| crystal | symmetry | theory | formation energy [eV per atom] | expt. |
|---|---|---|---|---|
| UNa₂O₄ | Cmmm | DFT-r2SCAN | -2.76 | UNa2O4 (α, Pbam): formation enthalpy = -1897.7 kJ/mol (298.15 K, solution calorimetry) |
| cristobalite-like GeSe2 | I-42d | r2SCAN+rVV10 | -0.30 | GeSe2 (P21/c): formation enthalpy = -102 kJ/mol (by combustion calorimetry in fluorine) |